DFT results

Cu2ZnSnS4 (Pmn21), O substituting for S (site 3 of 3), 1 in 16
functional: r²SCAN50
remark: doubtful
theoretical largest eigenvalue gap in the neighborhood of the Fermi level: 3.846 eV

Zr₄GeSi (P4/mcc)
functional: DFT-LDA
DOS within ~0.4 eV of E_F: 0.595 states/eV per atom

Ga2AlN3 (P-4m2), As substituting for N (site 1 of 3), 1 in 24
functional: HISS
theoretical largest eigenvalue gap in the neighborhood of the Fermi level: 2.854 eV
theoretical energy gap between occupied and unoccupied states: 2.854 eV
expt.: Ga2AlN3 (alloy, P63mc): band gap 4.09 eV (film, photoluminescence peak)

IrCuAl₂ (Cmme), Pb substituting for Ir, 12.5% Pb-doped
functional: r2SCAN meta-GGA
DOS within ~0.4 eV of E_F: 0.262 states/eV per atom

Ni₆AgCu (P-1)
functional: HISS
DOS within ~0.4 eV of E_F: 0.157 states/eV per atom
spin polarisation near the Fermi level: 26.92 %
highest spin moment of any atom: 0.902 Bohr magnetons

(100)-oriented CaRuIrSi₂ surface (I-4m2), 6.2 Å thin film
functional: v2-sregTM
DOS within ~0.2 eV of E_F: 0.610 states/eV per atom

Hf₈C₃N₂ (C2/m), neutral C vacancy defect (site 2 of 2), supercell of 26 atoms
functional: r2SCAN meta-GGA
DOS within ~0.4 eV of E_F: 0.489 states/eV per atom

Co3Ga2 (P4/mmm), (110) surface, 4.0 Å film
functional: HSE06 hybrid DFT
remark: doubtful: it includes the strain energy of another functional's geometry
γ_surf: 1.03 J m⁻²

tetragonal SrHfO₃, Rh substituting for Hf, site fraction 1/6
functional: SCAN
total spin moment m_s of the cell: 1 Bohr magnetons
highest spin moment of any atom: 0.600 Bohr magnetons

BaSrSe₂O₈ (R-3), N substituting for O (4-fold site), 12.5% N-doped
functional: DD-RSH-CAM
theoretical energy gap between occupied and unoccupied states: 5.335 eV
total spin moment m_s of the cell: 1 Bohr magnetons
highest spin moment of any atom: 0.658 Bohr magnetons

WO₂Cl₂, S substituting for Cl in a sheet, 25% S-doped
functional: HISS
remark: doubtful
ionization energy: 8.46 eV

(11-20)-oriented Ga₂Al₂P₃As surface (P3m1), 3.9 Å thin film
functional: HSE06 hybrid DFT
E_vac − E_CBM: 3.52 eV

(10-10)-oriented Ni₃Sn surface (P6₃/mmc), 9.1 Å thin film
functional: r²SCAN+rVV10
work function: 4.57 eV

Mg₅Pd₄In₄ (I4/m)
functional: DFT (PBEsol)
lowest ω_opt(Γ) (< 0 if imaginary): 33.45 cm-1

Ti₈CN₄ (P-4m2)
functional: MS-B86bl
DOS within ~0.4 eV of E_F: 0.516 states/eV per atom

AgCu₂O₄ (C2/c), F substituting for O, site fraction 1/16
functional: vdW-DF2
DOS within ~0.4 eV of E_F: 0.454 states/eV per atom